orthorhombic Nb5 Sb1 in Cmmm, No. 65; r²SCAN; absorption cross section per particle volume (C<sub>abs</sub>/V) for a small sphere immersed in water, 400 to 700 nm: 11 μm²/μm³; absorption cross section per particle volume (C<sub>abs</sub>/V) for a small sphere immersed in water, 700 to 1350 nm: 3.5 μm²/μm³
orthorhombic Ni4 Pt1 Zn1 in Cmmm, No. 65; r²SCAN; magnetic moment: 0.46 μB per atom
Y2WCoSi2C in Cm; r²SCAN; absorption cross section per particle volume (C<sub>abs</sub>/V) for a small sphere immersed in water, 400 to 700 nm: 13 μm²/μm³; absorption cross section per particle volume (C<sub>abs</sub>/V) for a small sphere immersed in water, 700 to 1350 nm: 5.2 μm²/μm³
monoclinic Bi3 Pt1 Sr3 in C2/m, No. 12; r2SCAN+rVV10; V/N: 31.8 Å³ per atom
tetragonal Bi2 F1 La2 O1 S4 in P-4m2, No. 115; r²SCAN; electronic DOS at the Fermi energy: 0.26 per eV per atom
Bi2Pt2O7 in Fd-3m; r²SCAN; modulus of rigidity: 82.7 GPa; elastic modulus (E): 218 GPa; Poisson ratio (ν): 0.32; volumetric mass density: 10.8 g/cm^3; B: 199 GPa; universal anisotropy index (5G_V/G<sub>R</sub> + K<sub>V</sub>/K<sub>R</sub> − 6): 0.10
trigonal Cu1 F6 Ga1 Ni1 in P-31c, No. 163; r2SCAN+U; bulk elastic modulus: 71 GPa
hexagonal calcium manganite (CaMnO<sub>3</sub>) in P6<sub>3</sub>22, No. 182; r2SCAN+U; first-order pressure coefficient of the electronic gap: 19.2 meV/GPa; calculated band-gap deformation potential dE_g/d ln V: -2.18 eV; calculated direct band gap deformation potential ∂E<sub>g</sub>,dir/∂ln V: -2.08 eV; logarithmic volume derivative of the magnetic moment: 0.31; B: 113 GPa; vs expt.: CaMnO3 (orthorhombic perovskite, Pnma): bulk modulus 195 GPa (300 K, synchrotron powder XRD in diamond anvil cell)
trigonal As2 C2 Nb3 V1 in P3m1, No. 156; r²SCAN (remark: metallic, and in good metals electrons carry most of the heat); B/G: 1.66; longitudinal speed of sound: 7.12 km s⁻¹; S-wave velocity V<sub>S</sub>: 4.12 km s⁻¹; mean sound speed: 4.57 km s⁻¹; θ<sub>D</sub>: 568 K; κ<sub>L</sub>,min: 1.5 W m-1 K-1
monoclinic Cu2 Si4 Sr3 in C2/m, No. 12; r²SCAN; ⟨ε<sub>2</sub>^inter⟩ (800–2500 nm): 14
CaMg7Cu5 in Imm2; r²SCAN; width of the hyperbolic region: 0.00 eV; ⟨ε<sub>2</sub>^inter⟩ (800–2500 nm): 47
BaHf(BO3)2 in R-3c; r²SCAN; average volume of barium atoms by Bader partitioning: 24.5 Å3; average volume of hafnium atoms by Bader partitioning: 9.8 Å3; average volume of boron atoms by Bader partitioning: 1.6 Å3; average volume of oxygen atoms by Bader partitioning: 15.4 Å3
monoclinic tin(IV) selenite (Sn(SeO<sub>3</sub>)<sub>2</sub>) in P2<sub>1</sub>/c, No. 14; r²SCAN; energy spacing of the two uppermost valence bands: 0.09 eV
orthorhombic Al1 Mn5 Pt6 in Cmmm, No. 65; r²SCAN; magnitude of the Mn spin magnetic moment with spin-orbit coupling: 4.03 Bohr magnetons
rhombohedral F12 Na1 Tl2 V3 in R-3m, No. 166; r2SCAN+U; NN V–F separation: 1.89 Å; NN Na–F separation: 2.40 Å; NN Tl–F separation: 2.68 Å
tetragonal Fe1 O6 Pd1 Te1 in P4<sub>2</sub>nm, No. 102; r2SCAN+U; EFG V<sub>zz</sub> (Fe): 2.69 ×10²¹ V/m²; η of the EFG at Fe: 0.56; EFG V<sub>zz</sub> (Te): -3.42 ×10²¹ V/m²; η of the EFG at Te: 0.48